C10H3Cl6NO (P21): theory against experiment

Volume. Calculations give 15.42 Å³/atom with r2SCAN+rVV10. Experiment gives 15.84 Å³/atom (193 K, diffraction).